{"compound": "TaMn4Ru", "space_group": "F-43m", "system": "(111) plane strained biaxially by -2%", "method": "HISS", "average DOS within approximately ±0.2 eV of the Fermi level [states/eV per atom]": 0.483, "ΔE vs. the undeformed cell [meV/atom]": 16.58, "mean in-plane normal stress in the tension-positive convention [GPa]": -11.24}
{"compound": "ScV5", "space_group": "Cmmm", "system": "on the lattice of ScMo5", "method": "HSE06", "average DOS within approximately ±0.2 eV of the Fermi level [states/eV per atom]": 0.838}
{"compound": "barium trisulfide", "space_group": "P-421m", "method": "AM05", "calculated lowest direct band-gap energy E_dir [eV]": 1.431, "experimental value": "BaS3 (P-421m): optical gap = 2.6 eV (give or take 0.1, at room temperature, from a Tauc plot of transmittance, on a polycrystalline film)"}
{"compound": "LaZr3", "space_group": "P4/mmm", "method": "r²SCAN+SOC", "average DOS within approximately ±0.2 eV of the Fermi level [states/eV per atom]": 1.346, "mean Fermi velocity ⟨vF⟩ [10⁵ m/s]": 3.362}